Simulation summary

Within PET-OMat-S+D3(BJ) (machine-learned potential), tetragonal BiOCl [P4/nmm] (at 2 GPa) is found to have an atomic volume of 18 Å³/atom. As measured, BiOCl (P4/nmm) at ambient pressure has a volume of 18.59 Å³/atom (diffraction).
Within r2SCAN meta-GGA, rock-salt VC [Fm-3m] (-2% biaxial strain in the (001) plane) is found to have a crystal density of 6.044 g/cm3, an average nearest-neighbor distance of 2.033 Å, a shortest C–neighbor distance in the first coordination shell of 2.033 Å, a first-shell C bond distance (max.) of 2.093 Å and a relative change in the (001) interplanar spacing of 0.903 %. Measurements on unstrained VC (cubic, Fm-3m) find a density of 5.71 g/cm³ (theoretical (fully dense)).
RuIr [Pm-3m, no. 221] was studied in DFT (PBE), where its near-Fermi-level density of states (DOS, window half-width ≈ 0.2 eV) equals 1.803 states/eV per atom, its ⟨vF⟩ equals 3.421 10⁵ m/s, its electron spin polarization in an energy window around EF equals 5.92 % and its largest local spin magnetic moment μ_spin equals 0.577 μ_B.
Within r2SCAN meta-GGA, cubic PbTiO3 [Pm-3m] (started as Pmmm) is found to have a ΔE relative to P4mm of 21.34 meV/atom.
D019 V3Sn was studied in r2SCAN meta-GGA, where its atomic volume equals 15 Å³/atom. Experiment gives it a volume of 15.99 Å³/atom (diffraction).
FeNiO2 [C2/m, no. 12] was studied in DFT (PBEsol), where its shortest O–neighbor distance in the first coordination shell equals 2.052 Å and its first-shell O bond distance (max.) equals 2.113 Å.
Within DFT (PBE), RbKLu2S4 [C2/m, no. 12] (remark: doubtful) is found to have an average electron effective mass of 0.53 m_e.
Within DFT (PBEsol), CrFeB8 [P2/m, no. 10] (+1.5% uniaxial strain along [100]) is found to have an atomic volume of 7 Å³/atom.
AlNbO4 [Cmmm] was studied in DFT (PBE), where its average electron effective mass equals 0.85 m_e.
Within DFT (PBEsol), wurtzite beryllium monoxide [P6_3mc, no. 186] (-3% uniaxial strain along [0001]) is found to have a cell parameter a of 2.711 Å, a lattice parameter c of 4.246 Å, a crystal density of 3.074 g/cm3, an average nearest-neighbor distance of 1.624 Å, a shortest Be–neighbor distance in the first coordination shell of 1.624 Å and a first-shell Be bond distance (max.) of 1.643 Å. When unstrained BeO (P63mc) is measured, the density is 3.01 g/cm³ (theoretical density). When unstrained BeO (wurtzite, P63mc) is measured, a = 2.698, c = 4.379 Å.
Within r2SCAN meta-GGA, CdHgTe2 [P3m1, no. 156] (-1% uniaxial strain along [11-20]) is found to have a calculated lowest direct bandgap of 0.155 eV.
InGaSb2 [P3m1, no. 156] (-3% biaxial strain in the (0001) plane) was studied in DFT (PBE), where its lowest optical phonon frequency at Γ (imaginary shown as negative) equals 30.29 1/cm.